Calculated properties

I6 Mg1 Pb2 (space group C2/m), uniaxial [010] strain of -3% by rVV10 -> volume per atom 40.1 Å^3/atom
Fe1 Mn2 Pt9 (space group P-3m1) by HSE06 -> volume per atom 14.9 Å^3/atom
Co1 Ni4 Pt3 (space group P4/mmm) by r2SCAN -> volume per atom 12.5 Å^3/atom
tetragonal GeAs by HSE06 -> volume per atom 20.2 Å^3/atom
Cd3ZnTe3S (space group Pmm2), +1% uniaxial strain along [001] by Stillinger-Weber (force field) -> volume per atom 30.1 Å^3/atom
Mg4SSe3 (space group Pm-3m) by LDA -> volume per atom 19.0 Å^3/atom
Y2CoPtB (space group P4/mmm), +3% biaxial strain in the (110) plane by BLYP -> volume per atom 20.1 Å^3/atom
Pb1 Se2 Sr4 Te3 (space group Cm) by PBEsol -> volume per atom 33.2 Å^3/atom
PtAu (space group P63/mmc) by PET-MAD-S 1.6 (machine-learned potential) -> volume per atom 16.4 Å^3/atom
Pd3 Pt3 Ta4 (space group Cmmm) by HSE06 -> volume per atom 15.9 Å^3/atom
AlGa3N4 (space group I-42m) by LDA -> volume per atom 10.9 Å^3/atom
rutile SnO2 (space group P42/mnm) by mBEEF -> volume per atom 12.2 Å^3/atom; vs experiment: volume = 11.91 Å³/atom (diffraction)